Simulation summary

| Compound | Symmetry | expt. | Method | Remark | Volume [Å³ per atom] |
|---|---|---|---|---|---|
| rock-salt rubidium bromide | Fm-3m | volume = 40.65 Å³/atom (diffraction) | rev-vdW-DF2 | - | 40.6 |
| Pt<sub>5</sub>Se<sub>4</sub> | P2<sub>1</sub>/c | volume = 18.35 Å³/atom (diffraction) | HSE06+D3 | - | 17.8 |
| In<sub>3</sub>Gd | Pm-3m | - | PET-OMATPES (a learned potential that was trained on r2SCAN), at its own relaxed structure and not DFT's | - | 25.0 |
| KSb5S8 | Pc | - | B3LYP | it relaxed far from the starting structure | 33.1 |
| Cs<sub>2</sub>In<sub>2</sub>Te<sub>6</sub>O<sub>16</sub> | P-1 | volume = 17.95 Å³/atom (298 K, diffraction) | vdW-DF3-opt2 | - | 17.9 |
| Os2Si3 | Pbcn | volume = 13.74 Å³/atom (diffraction) | r2SCAN | - | 14.0 |
| CrB-type nickel monoboride | - | volume = 8.02 Å³/atom (diffraction) | r2SCAN0 | - | 7.7 |
| FeB-type hafnium monosilicide | Pnma | volume = 16.97 Å³/atom (diffraction) | revPBE+D3 | - | 16.4 |
| CuB2O4 | No. 122 | volume = 8.82 Å³/atom (diffraction) | PBE0 | - | 8.8 |
| titanium tin carbide MAX phase | - | - | OFR2 | - | 14.7 |
| BaTm2ZnO5 | Pnma | volume = 13.57 Å³/atom (diffraction) | revPBE+D3 | - | 13.4 |
| NbTbBa<sub>2</sub>O<sub>6</sub> | I4/m | volume = 15.19 Å³/atom (diffraction) | HSE06+D3 | - | 14.7 |
| cubic perovskite potassium niobate | - | KNbO3 (P4mm): volume = 12.98 Å³/atom (diffraction) | optB86b-vdW | - | 12.8 |
| rock-salt iron(II) oxide | - | volume = 10.12 Å³/atom (298 K, diffraction) | optB88-vdW | - | 9.7 |
| L12 CrPt3 | Pm-3m | volume = 14.52 Å³/atom (diffraction) | OFR2 | - | 14.5 |
| Au<sub>2</sub>Ti | I4/mmm | volume = 16.74 Å³/atom (diffraction) | PBE+D3 | - | 16.5 |